Simulation summary

PBEsol+D3+SOC predicts that ordered Cd0.5Zn0.5Te [P3m1] (biaxially strained by +1% in the (0001) plane) has a computed Eg of 0.30 eV.

r2SCAN meta-GGA predicts that NaHgBr2 [R-3m] has a computed Eg of 0.00 eV.

DFT (PBE) predicts that TaNO [C2/m] has a computed Eg of 2.37 eV. Measurements on TaNO (C2/m) find a band gap of 2.03 eV (powder, optical).

HSE06@PBE gives W4S3Se5 [P3m1] (+1% biaxial strain in the (0001) plane) a computed Eg of 0.95 eV.

DFT (PBE) predicts that CrZnSe2 [P3m1] has a computed Eg of 0.00 eV.

DFT (PBEsol) predicts that CrFeNiZn intermetallic [P4mm] has a computed Eg of 0.00 eV.

DFT (PBEsol) predicts that alpha-NiS [P6_3/mmc] (biaxially strained by +2.4% in the (11-20) plane, cell otherwise fixed) has a computed Eg of 0.00 eV. Experiment gives unstrained NiS (hexagonal NiAs-type, low-temperature phase, P63/mmc) a band gap of 0.15 eV (single crystal, optical reflectivity).

DFT (PBE) gives L12 Ag3In (biaxially strained by +0.8% in the (111) plane) a computed Eg of 0.00 eV.